Calculated properties

Q: What does DFT-LDA give for AlGaInSb3 [P3m1]?
A: The computed electronic band gap is 0.00 eV.

Q: What does DFT (PBEsol) give for an Al7Co(110) slab [P2/m] (thickness t = 4.8 Å)?
A: The surface energy is 0.85 J/m².

Task: estimate the DFT (PBEsol) result for a chalcopyrite copper gallium selenide(110) slab [I-42d] (thickness t = 5.9 Å).
Answer: conduction band minimum below the vacuum level 4.74 eV
Experimentally, CuGaSe2 (I-42d) has an electron affinity of 4 eV.

Q: What does DFT (PBE) give for a titanium monosilicide(110) slab [Fm-3m] (thickness t = 5.3 Å)?
A: The D(E) averaged from about 0.2 eV below to about 0.2 eV above EF is 0.795 states/eV per atom.

Task: estimate the rev-vdW-DF2 result for the (100) surface of NbWSi4 [C2/m] (8.0 Å film).
Answer: workfunction 4.44 eV

Task: estimate the DFT (PBEsol) result for ordered Zr0.5Ti0.5O2 [Pc].
Answer: unit-cell parameter a 4.948 Å, lattice constant b 4.953 Å and c-axis lattice parameter 5.340 Å

Q: What does PET-OMat-S (machine-learned potential) give for ordered In0.5Ga0.5Sb [P3m1]?
A: The formation energy is -0.10 eV per atom.

Task: estimate the DFT (PBE) result for vacancy-ordered double perovskite cesium hexachlorotellurate.
Answer: unit-cell parameter a 10.81 Å
Experimentally, Cs2TeCl6 (Fm-3m) has a = 10.45 Å (J1_1 (K2PtCl6 type)).

Q: What does r²SCAN+rVV10 give for praseodymium [P63/mmc]?
A: The D(E) averaged from about 0.2 eV below to about 0.2 eV above EF is 5.166 states/eV per atom, the mean carrier speed at the Fermi energy is 0.883 10⁵ m/s, the spin polarization near the Fermi level is 86.72 % and the maximum atom-resolved spin moment is 2.781 μB.
Experimentally, Pr (α-dcph, P63/mmc) has an ordered moment of 0.36 μB (for Pr).

Q: What does PBE+D3(BJ) give for an isolated sheet of ordered PbSnS1.5Se1.5 [C2/m] (2-layer)?
A: The average distance from each atom to its closest neighbor is 2.667 Å, the height difference Δz between the highest and lowest atoms is 15.66 Å and the average interlayer spacing is 9.023 Å.

Task: estimate the DFT (PBEsol) result for ordered AlSb0.75P0.25 [P-43m].
Answer: formation energy -0.19 eV per atom

Task: estimate the DFT (PBEsol) result for a (110) film of PdNi (about 9 Å thick ({100} on the underlying cubic axes)).
Answer: D(E) averaged from about 0.2 eV below to about 0.2 eV above EF 1.648 states/eV per atom, spin polarization near the Fermi level -71.18 % and maximum atom-resolved spin moment 0.889 μB

Q: What does HSEsol give for CdI2-type tin(IV) selenide?
A: The computed electronic band gap is 0.90 eV.
As measured, it has a band gap of 1.03 eV (CdI2 type, single crystal, 77 K, indirect, forbidden transitions, phonon energy ignored, optical absorption edge).

Q: What does r²SCAN+D4 give for CsCuO [Cmcm]?
A: The computed widest gap in the density of states around EF is 1.338 eV and the computed occupied-unoccupied gap is 1.338 eV.

Task: estimate the DFT (PBE) result for ordered AlAs0.6Sb0.4 [C2].
Answer: computed electronic band gap 1.31 eV

Q: What does DFT (PBEsol) give for Ag4S4Ti [I-42m] (remark: without LO-TO splitting)?
A: The ω_max(Γ) is 388 cm^-1.

Q: What does MACE-MPA-0 (machine-learned potential) give for an ordered Na0.5Li0.5TiO2(010) slab [C2/m] (thickness t = 7.3 Å)?
A: The surface energy is 1.01 J/m².

Task: estimate the DFT (PBE) result for Ge2O12SiSn3 [P2].
Answer: average distance from Si to its 4 nearest neighbors 1.650 Å and average distance from Ge to its 4 nearest neighbors 1.771 Å

Q: What does PBE+D3(BJ) give for an isolated sheet of 1T-titanium(IV) selenide (2-layer)?
A: The energy of cleavage is 0.60 J/m².

Task: estimate the r²SCAN+D4 result for ordered KBr0.5Cl0.5 [P4/mmm].
Answer: mean atomic volume 28.8 Å³/atom

Task: estimate the r2SCAN meta-GGA result for Sb incorporated on the Se sublattice (next to 3 W) in Se2TaTe2W [P3m1] (substituted fraction x = 1/8) (remark: doubtful: it includes the strain energy of another functional's geometry).
Answer: substitution energy E_sub 1.85 eV

Task: estimate the vdW-DF-C09 result for bismuth(III) telluride [R-3m].
Answer: formation energy -0.24 eV per atom
When it is measured, the formation enthalpy is -77.38 kJ/mol, or -0.1604 eV/atom (273 K, metal solution calorimetry).

Task: estimate the revPBE+D3(BJ) result for SnGeSiN4 [Pm].
Answer: computed widest gap in the density of states around EF 1.899 eV and computed occupied-unoccupied gap 1.899 eV

Q: What does HSE06 hybrid DFT give for β-copper(I) gallium oxide?
A: The computed electronic band gap is 1.31 eV.
In the lab, it shows a band gap of 1.47 eV (powder, diffuse reflectance absorption edge).

Q: What does DFT (PBEsol) give for Bi incorporated on the Sn sublattice in manganese metastannate [R3c] (substituted fraction x = 1/8)?
A: The unit-cell parameter a is 5.379 Å, the c-axis lattice parameter is 14.15 Å, the doped-site bond distance d_avg, averaged over the 6 nearest neighbours is 2.323 Å and the change in average atomic volume is 1.136 %.

Q: What does MACE-MPA-0+D3(BJ) (machine-learned potential) give for Cd2Hg6SSeTe6 [Pm]?
A: The formation energy is -0.19 eV per atom.

Q: What does r2SCAN meta-GGA give for a NiPdSi(10-10) slab [P-62m] (thickness t = 10.7 Å) (remark: doubtful: it includes the strain energy of another functional's geometry)?
A: The surface energy is 1.88 J/m².

Q: What does DFT (PBE) give for zirconium sulfocarbide MAX phase?
A: The D(E) averaged from about 0.4 eV below to about 0.4 eV above EF is 0.218 states/eV per atom.

Q: What does MACE-MPA-0 (machine-learned potential) give for Ta2NbGe3Si3 [C2]?
A: The mean atomic volume is 15.3 Å³/atom.

Q: What does DFT (PBEsol) give for Pb substituting for Ag in SmAgCu4 [F-43m] (1 in 4) (remark: not the ground state)?
A: The substitution energy E_sub is 0.02 eV.

Q: What does r2SCAN meta-GGA give for Be [P63/mmc]?
A: The mean atomic volume is 7.9 Å³/atom.
Experiment gives it a volume of 8.11 Å³/atom (diffraction).

Q: What does TPSS give for InN4Sc2Y [P4mm]?
A: The computed widest gap in the density of states around EF is 0.408 eV and the computed occupied-unoccupied gap is 0.408 eV.